Simulation summary

orthorhombic thallium strontium oxide Tl₂Sr₃O₆ [Pbam, #55] was studied in DFT-r2SCAN, where its formation energy equals -2.03 eV per atom.
Within DFT-r2SCAN, Li8Sb2Te [Immm] is found to have a formation energy of -0.84 eV per atom.
Within r²SCAN+rVV10, tetragonal sodium ruthenium bromide NaRuBr₆ [P4₂/m, #84] is found to have a formation energy of -0.64 eV per atom.
tetragonal ThPaSbN₂ [I4mm, #107] was studied in DFT-r2SCAN, where its formation energy equals -1.82 eV per atom.
monoclinic lithium barium osmium nitride LiBa₂OsN₄ [P2₁/m, #11] was studied in DFT-r2SCAN, where its formation energy equals -0.67 eV per atom.
tetragonal Y₂Rh₅Zn₂Ga intermetallic [P4/mbm, #127] was studied in DFT-r2SCAN, where its formation energy equals -0.66 eV per atom.
Within DFT-r2SCAN, cubic DyCd intermetallic [Pm3̄m, #221] is found to have a formation energy of -0.39 eV per atom.
Within r²SCAN+U, monoclinic ferroferric oxide [P2/m, #10] is found to have a formation energy of -1.64 eV per atom. As measured, Fe3O4 (Fd-3m) has a formation enthalpy of -1120 kJ/mol (298 K, thermochemical tables).
Within DFT-r2SCAN, tetragonal CaTaPd₆ intermetallic [P4/mmm, #123] is found to have a formation energy of -0.56 eV per atom.
monoclinic manganese ruthenium selenide Mn₂RuSe₄ [C2/m, #12] was studied in DFT-r2SCAN, where its formation energy equals -0.63 eV per atom.
Within DFT-r2SCAN, orthorhombic lead(II) oxide [P2₁2₁2₁, #19] is found to have a formation energy of -1.17 eV per atom. Measurements on PbO (phase not stated) find a formation enthalpy of -217.32 kJ/mol (298.15 K).
Within DFT-r2SCAN, tetragonal copper antimonide Cu₄Sb [I4/m, #87] is found to have a formation energy of 0.10 eV per atom.
tetragonal MnFeNi₁₄ intermetallic [P4/mmm, #123] was studied in DFT-r2SCAN, where its formation energy equals -0.07 eV per atom.
rhombohedral zinc iron rhodium oxide Zn₂FeRh₃O₈ [R3̄m, #166] was studied in r²SCAN+U, where its formation energy equals -1.36 eV per atom.
tetragonal HfMnRhPt intermetallic [I4̄m2, #119] was studied in DFT-r2SCAN, where its formation energy equals -0.86 eV per atom.
Within DFT-r2SCAN, La4Pt6O19 [I23] is found to have a formation energy of -1.78 eV per atom.
Ba4LaZr3O12 [Im-3m] was studied in DFT-r2SCAN, where its formation energy equals -3.35 eV per atom.
Within DFT-r2SCAN, orthorhombic SrIrIn₄ intermetallic [Pmma, #51] is found to have a formation energy of -0.48 eV per atom.
hexagonal Sc₃IrCu₂Al₃ intermetallic [P6̄2m, #189] was studied in DFT-r2SCAN, where its formation energy equals -0.64 eV per atom.
Within DFT-r2SCAN, trigonal thallium manganese ruthenium oxide TlMnRuO₆ [P312, #149] is found to have a formation energy of -1.32 eV per atom.
Within r²SCAN+U, monoclinic Na₃Cu(NO₃)(P₂O₇)·3H₂O [P2₁/m, #11] is found to have a formation energy of -1.63 eV per atom.
Within r²SCAN+rVV10, triclinic C₁₅H₁₄BrCuN₃O₂ [P1̄, #2] is found to have a formation energy of -0.16 eV per atom.
CoPtZn2 [Fm-3m] was studied in DFT-r2SCAN, where its formation energy equals -0.32 eV per atom.
rhombohedral rubidium cerium scandium telluride Rb₄Ce₃ScTe₈ [R3̄m, #166] was studied in r²SCAN+rVV10, where its formation energy equals -1.60 eV per atom.